Computed values

* Pd-Ag compound Pd5Ag (C2/m): PET-OMat-S (machine-learned potential) average volume per atom 15.7 Å3/atom
* hafnium aluminum nitride Hf5Al2N3 (R-3m): r2SCAN average volume per atom 14.8 Å3/atom
* Hf-Ni-Pd-Pb compound Hf4NiPd7Pb4 (P-43m): r2SCAN+rVV10 average volume per atom 17.8 Å3/atom
* Ni9InSn2 (P4/mmm): MACE-MPA-0 (machine-learned potential) average volume per atom 12.9 Å3/atom
* fct FePt: PBEsol average volume per atom 13.4 Å3/atom; vs measured: volume = 13.80 Å³/atom (diffraction)
* BaSr3O8 (Fmmm), -3% uniaxial strain along [001]: PET-OMAD-S (machine-learned potential) average volume per atom 15.3 Å3/atom
* nickel aluminum selenide NiAl2Se4 (C2/m): SevenNet-l3i5 (machine-learned potential) (remark: not the ground state) average volume per atom 19.2 Å3/atom
* Ca2Mg2SiGe (Pmc21): PBEsol average volume per atom 22.5 Å3/atom
* Ir-Co-Zn-Ga compound IrCoZnGa (F-43m): LDA average volume per atom 12.3 Å3/atom
* BaSrCa2P2O (I4mm): PBEsol average volume per atom 24.0 Å3/atom
* Pt-Ni-Al compound PtNiAl2 (I-4m2): SevenNet-0 (machine-learned potential) average volume per atom 13.5 Å3/atom
* Gd-Co-Al-Sn compound Gd2CoAl4Sn2 (I4/mmm): MACE-MPA-0 (machine-learned potential) average volume per atom 20.7 Å3/atom
* zinc hafnium oxide ZnHfO3 (R3c): HSE06 average volume per atom 11.5 Å3/atom
* FeB-type MnB (Pnma), ++−− spin pattern: PBEsol average volume per atom 8.0 Å3/atom; vs measured: MnB (Pnma): volume = 8.59 Å³/atom (300 K, diffraction)
* vanadium nitride V4N (Pm-3m), +0.5% (110) biaxial strain: PBEsol average volume per atom 11.7 Å3/atom
* CsPbGeO3F (P-6m2): r2SCAN average volume per atom 21.2 Å3/atom
* 4H-ZnS (P63mc), uniaxial [1-100] strain of -2%: PET-MAD-S 1.6 (machine-learned potential) average volume per atom 19.4 Å3/atom; vs measured: unstrained ZnS (4-layer polytype, P63mc): volume = 19.81 Å³/atom (diffraction)
* Pu-Pd compound PuPd (Pnma): rVV10 average volume per atom 23.9 Å3/atom; vs measured: volume = 22.66 Å³/atom (diffraction)
* MgGeO3 (Pbca), -2.25% (001) biaxial strain: PBEsol average volume per atom 11.1 Å3/atom; vs measured: unstrained MgGeO3 (C2/c): volume = 10.88 Å³/atom (293 K, diffraction)
* Hf-Mo-In compound Hf2MoIn (P4/mmm): LDA average volume per atom 18.8 Å3/atom
* Co2FeAl (Fm-3m): PET-OMat-S (machine-learned potential) average volume per atom 11.5 Å3/atom
* Cs2SnIClBr2 (Pm): HSE06 average volume per atom 48.9 Å3/atom
* Rh-Ni-Pt-Al compound RhNiPt2Al4 (Imm2): r2SCAN average volume per atom 13.5 Å3/atom
* Y-Fe-Cd compound YFeCd5 (P4/mmm): PBEsol (remark: not the ground state) average volume per atom 21.4 Å3/atom